rMS-RPBEl run on (0001)-oriented IrAl₃ surface (P6₃/mmc, no. 194), 7.7 Å thick film finished: γ_surf = 1.58 J/m²
HSE run on HfMoN (P4/nmm, no. 129), point defect O_N, sublattice concentration 1/8 finished: D(E) averaged from about 0.4 eV below to about 0.4 eV above EF = 0.278 states/eV per atom
HISS run on (1 1 0)-oriented ordered Sn₀.₅Ge₀.₂₅Si₀.₂₅ surface (I-42d, no. 122), slab thickness 8.6 Å, H-passivated finished: electron affinity = 3.21 eV
PBE0 run on Zn₂CdBeS₂Te₂ (Pm, no. 6) finished: calculated Eg = 2.29 eV
r²SCAN run on MgCdZnSe₃ (Imm2, no. 44) finished: unit-cell parameter a = 4.167 Å, unit cell dimension b = 4.173 Å, c = 17.85 Å
GGA-PBEsol run on Mg2RhIn3 (Pmma), neutral N interstitial, 24-atom cell, from the pure elements finished: E_form = 1.33 eV
optB88-vdW run on HfTaSnSe₆ (Cm, no. 8), point defect V_Se⁰ (next to 2 Hf and 1 Ta), 27 atoms per supercell, pure elements as reference (remark: doubtful: it includes the strain energy of another functional's geometry) finished: E_form = 2.14 eV
MS-B86bl run on SbTe₅ (P2/m, no. 10), point defect In_Sb, sublattice concentration 1/4 (remark: doubtful: it includes the strain energy of another functional's geometry) finished: substitution energy E_sub = -0.45 eV
N12-SX run on Ba2SbSnP (P21/m), (100) surface, 7.4 Å film finished: electron affinity = 2.11 eV
GGA-PBEsol run on CsK₂Cr₃Te₆ (C2/m, no. 12) finished: volume = 29.4 Å^3/atom
GGA-PBEsol run on SrCaCr2O8 (I-4m2), neutral Cr vacancy (site 1 of 2), 36-atom cell, from the pure elements finished: E_form = 15.50 eV
r²SCAN run on CuInTe₂ (copper indium telluride) (I-42d, no. 122), point defect Rh_In, sublattice concentration 1/8 (remark: doubtful: the k-mesh, or the interpolation on it, may be too coarse) finished: unit-cell parameter a = 6.234 Å, c = 12.18 Å
DFT-LDA run on TlHgInBr3Cl3 (P1) finished: CBM effective mass = 0.78 mₑ
HSE run on SrPdCuGe₂ (I-4m2, no. 119), point defect Zn_Ge, sublattice concentration 1/10 finished: D(E) averaged from about 0.4 eV below to about 0.4 eV above EF = 0.365 states/eV per atom
DFT-LDA run on TeSe2 (R-3m), sheet, 3 layers finished: electron affinity = 5.41 eV
HSE run on (11-20)-oriented MgCdSTe surface (R3m, no. 160), 8.6 Å thick film finished: average nearest-neighbour interatomic distance = 2.529 Å, film thickness (nucleus to nucleus) = 7.576 Å, shortest interatomic distance = 2.367 Å
rVV10 run on Sb₃Se₂ (R-3m, no. 166), point defect Sbᵢ⁰, 35 atoms per supercell finished: D(E) averaged from about 0.4 eV below to about 0.4 eV above EF = 0.420 states/eV per atom
r²SCAN+SOC run on CaAu4Ag2 (I4/mmm), (101) surface, 8.5 Å film finished: electron work function = 4.65 eV
r²SCAN run on Co2AgAl3 (P4/mmm), (110) surface, 8.0 Å film finished: electron work function = 4.78 eV
r²SCAN+rVV10 run on ordered W₀.₂₅Mo₀.₇₅ (Fm-3m, no. 225), point defect Mn_Mo (next to 8 Mo), sublattice concentration 1/24 (remark: doubtful: the moment doesn't fit the electron count, so bands are partly filled on this k-mesh) finished: calculated occupied-unoccupied gap = 0.000 eV
DFT-LDA run on TiV₅Sb₂ (P-4m2, no. 115), point defect Hᵢ⁰, 32 atoms per supercell, pure elements as reference (remark: doubtful: it includes the strain energy of another functional's geometry) finished: E_form = -0.95 eV
HISS run on (10-10)-oriented hexagonal zirconium monoxide surface, 7.6 Å thick film finished: calculated Eg = 0.00 eV
HSE run on Hg3Zn2Te5 (R3m), (11-20) surface, 9.0 Å film finished: calculated minimum direct band gap = 1.662 eV
r²SCAN run on YLuCu₄O₈ (I-4, no. 82) finished: density ρ = 7.153 g cm⁻³, average nearest-neighbour interatomic distance = 1.944 Å, unit-cell parameter a = 5.607 Å, c = 9.540 Å, average distance from Lu to its 8 nearest neighbors = 2.339 Å, average distance from Y to its 8 nearest neighbors = 2.372 Å
HSE run on Ca₃Ir₂B (C2/c, no. 15) finished: calculated Eg = 0.00 eV
r²SCAN0 run on Ga₄AlN₃P₂ (C2, no. 5), point defect Zn_Ga (4-fold site), sublattice concentration 1/12 finished: calculated max. energy gap near EF = 1.659 eV, calculated occupied-unoccupied gap = 1.491 eV, net μ_spin per cell = 1 μ_B, maximum local spin moment = 0.312 μ_B
PET-OMAD-S (machine-learned potential) run on W₂S₅O (C2/m, no. 12) (remark: doubtful: it relaxed to a cell whose proportions differ from the given one's by over 8%) finished: volume = 24.5 Å^3/atom
PBEsol+D3(BJ) run on SrCF (C2/m, no. 12) finished: mean high-frequency relative permittivity = 2.859, orientationally averaged refractive index in the long-wavelength limit = 1.691
r²SCAN run on SnGe₂Si₃N₈ (Pm, no. 6), point defect In_Ge (site 1 of 2), sublattice concentration 1/4 finished: net μ_spin per cell = 0.999 μ_B, maximum local spin moment = 0.354 μ_B
GAM run on CaIn₂Te₄ (I422, no. 97) (remark: doubtful: it includes the strain energy of another functional's geometry) finished: ΔHf = -0.41 eV/atom
HISS run on (0 1 0)-oriented Ba₂BiNbO₆ surface (C2/m, no. 12), 6.0 Å thick film finished: calculated minimum direct band gap = 4.828 eV; vs lab value: Ba2BiNbO6 (double perovskite, R-3): smallest direct gap = 3.24 eV (film, UV-vis transmission and reflection)
r²SCAN run on VPtGa (I4mm, no. 107), point defect v_Ga⁰, 27 atoms per supercell finished: D(E) averaged from about 0.4 eV below to about 0.4 eV above EF = 0.507 states/eV per atom